DFT results

We ran GGA-PBEsol on a substitutional tin impurity at the germanium site in Y2CdGe2 (P4/mbm, No. 127) (substituted fraction x = 1/12) and found that its ΔE_sub is 0.54 eV.
When Ti2Co2Ni2GaAl (P-4m2, No. 115) is calculated with GGA-PBEsol, the density of states within about 0.4 eV of the Fermi energy is 0.885 states/eV per atom, the near-E_F spin polarization is -0.66 % and the maximum atom-resolved spin moment is 0.054 Bohr magnetons.
We ran HSE06 hybrid DFT on the (001) surface plane of Sc2NO (C2/c, No. 15) (4.4-Å-thick slab) and found that its calculated band gap E_g is 0.00 eV.
When the (100) surface of MnCo4Ni4 (I4/mmm) (11.1 Å film) is calculated with PET-OMat-S (machine-learned potential), the surface energy σ is 2.44 J m-2.
When HfZr2Ti2N5 (I4mm) is calculated with SevenNet-l3i5 (machine-learned potential), the E_f is -1.70 eV per atom.
When Sc3NiGa3Ge2 (P-62m) is calculated with SevenNet-0 (machine-learned potential), the E_f is -0.73 eV per atom.
When TiNbSe (P4/nmm, No. 129) is calculated with r2SCAN+D3(BJ), the density of states within about 0.2 eV of the Fermi energy is 0.564 states/eV per atom.
We ran GFN1-xTB (tight binding) on Ga6Al2PNAs6 (Amm2, No. 38) and found that its volume is 21.6 Å3/atom.
We ran rMS-RPBEl on TiCoNiAl5 (I4mm, No. 107) (remark: doubtful: it includes the strain energy of another functional's geometry) and found that its mixing enthalpy with respect to I4/mmm TiNi2Al5 and I4/mmm TiCo2Al5 is 4.597 meV/atom.
We ran GGA-PBEsol on a (110) surface slab of Sr5MgIn4 (slab thickness of about 9 Å) and found that its lattice constant a is 5.719 Å, its lattice constant b is 19.94 Å, its mean distance to the closest neighbouring atom is 3.425 Å and its distance between the outermost atomic planes is 5.803 Å.
We ran r2SCAN meta-GGA on LaCuGa3 (I4mm, No. 107) and found that its volume is 19.1 Å3/atom. Experiment gives it a volume of 19.17 Å³/atom (293 K, diffraction).
When Sn3SiSe5O3 (C2, No. 5) is calculated with PBEsol+D3(BJ) (remark: doubtful: it includes the strain energy of another functional's geometry), the mixing enthalpy with respect to C222 Sn3SiO8 and C222 Sn3SiSe8 is 305.4 meV/atom.
When N substituting for B in AlB2-type VB2 (P6/mmm) (1 in 16) is calculated with HSE06 hybrid DFT, the ΔE_sub is 4.27 eV.
When I substituting for Se (site 4 of 4) in YSeF (P21/m) (1 in 16) is calculated with MS0 (remark: doubtful: it includes the strain energy of another functional's geometry), the ΔE_sub is 2.14 eV.
We ran r2SCAN meta-GGA on NbW2Mo3 (Cmmm, No. 65) and found that its calculated band gap E_g is 0.00 eV.
When a substitutional ruthenium impurity at the cobalt site (site 1 of 3) in La2Co5B4 (Fmmm, No. 69) (substituted fraction x = 1/15) is calculated with r2SCAN+rVV10, the density of states within about 0.4 eV of the Fermi energy is 0.361 states/eV per atom.
When GeSnSeTe (Cm, No. 8) is calculated with HSE06 hybrid DFT (remark: doubtful: the result may have an error that comes from the set-up or the analysis), the calculated band gap E_g is 0.38 eV.
We ran r2SCAN meta-GGA on Ni6BSn2 (Fm-3m, No. 225) and found that its density of states within about 0.2 eV of the Fermi energy is 0.618 states/eV per atom.
We ran GAM on the (10-10) surface of Pd7Cu4Ga (P-3m1) (7.3 Å film) (remark: doubtful: it includes the strain energy of another functional's geometry) and found that its surface energy σ is 1.41 J m-2.
We ran PET-OMAD-S (machine-learned potential) on the neutral silicon vacancy (site 2 of 3) in SrLaSi3 (Cmcm, No. 63) (30-atom cell, chemical potentials of the pure elements) and found that its defect formation enthalpy ΔH_f is 0.08 eV.
We ran rVV10 on WMoSe4 (R3m) and found that its calculated width of the largest electronic gap close to E_F is 0.848 eV and its calculated energy separation between the highest filled and lowest empty states is 0.848 eV. When Mo0.5W0.5Se2 (monolayer, P63/mmc) is measured, the optical gap is 1.65 eV (monolayer, 12 K, photoluminescence).
When Si substituting for Al in TiAl2Br8 (C2/c) (1 in 8) is calculated with r2SCAN+D3(BJ), the total spin moment m_s of the cell is 7 Bohr magnetons and the maximum atom-resolved spin moment is 1.684 Bohr magnetons.
When a substitutional lead impurity at the indium site (next to 2 Sb and 4 Se) in In2SbSe (P4/mmm, No. 123) (substituted fraction x = 1/16) is calculated with PET-MAD-S 1.6 (machine-learned potential), the ΔE_sub is -0.07 eV.
When RuBr3 (ruthenium(III) bromide) (P63/mcm, No. 193) is calculated with HSE12s, the density of states within about 0.4 eV of the Fermi energy is 0.294 states/eV per atom.